Computed values

rhombohedral NaGd₂CF₃ [R3m] | PBE | maximum local magnetic moment: 6.85 μB | μ_0M_s: 0.00 T | energetic preference for ferromagnetism over the lowest-lying alternative ordering: -2 meV per magnetic atom
orthorhombic NaNb₂Se₄ [Pnnm] | r2SCAN+rVV10 | volume per atom: 22.6 Å³ per atom
hexagonal K₂SeO₃ [P6₃] | PBE | computed minimum direct band gap: 4.70 eV
monoclinic Sc₂Zr₃Si₄ [P2₁/c] | PBE | magnetic moment per atom: 0.00 μB per atom
tetragonal Pd₃Bi [I-4] | r2SCAN | crystal density: 12.16 g/cm³ | formation energy with respect to competing phases: 78 meV/atom | cohesive energy: 3.81 eV/atom | total DOS at the Fermi energy: 0.45 per eV per atom
GdFeO3 [Pnma] | r2SCAN+U | volume per atom: 11.5 Å³ per atom [measured: volume 11.50 Å³/atom (diffraction)]
MgZnP4 [P21/c] | DD-RSH-CAM with spin-orbit coupling | computed DD-RSH-CAM direct–fundamental gap difference E_g,dir − E_g: 0.01 eV
orthorhombic CaMg₉O₁₀ [Pmmm] | PBEsol, at 300 K with vibrations | atomic volume at 300 K with phonon contributions (PBEsol): 9.99 Å³ per atom
orthorhombic CsCr₅Se₈ [Immm] | r2SCAN | computed energy gap: 0.77 eV
orthorhombic Rb₂CuBi [Cmcm] | HSEsol | formation enthalpy: -0.28 eV/atom
DyPd2Sb [Fm-3m] | PBE | volume per atom: 19.8 Å³ per atom
monoclinic GeAs | r2SCAN+D4 | volume per atom: 23.8 Å³ per atom
anti-Ruddlesden-Popper Ca₄Sb₂O [I4/mmm] | HSE06 | computed energy gap: 1.56 eV
CdTcI2Cl4 [P-1] | r2SCAN+rVV10 | crystal density: 4.62 g/cm³ | cohesive energy: 2.87 eV/atom
bcc W | r2SCAN | magnetic moment per atom: 0.00 μB per atom
orthorhombic MnFe₂O₄ [Ima2] | r2SCAN+U | magnetic moment per atom: 0.00 μB per atom [measured: MnFe2O4 (Fd-3m): saturation moment per atom 0.714 μB (extrapolated to 0 K)]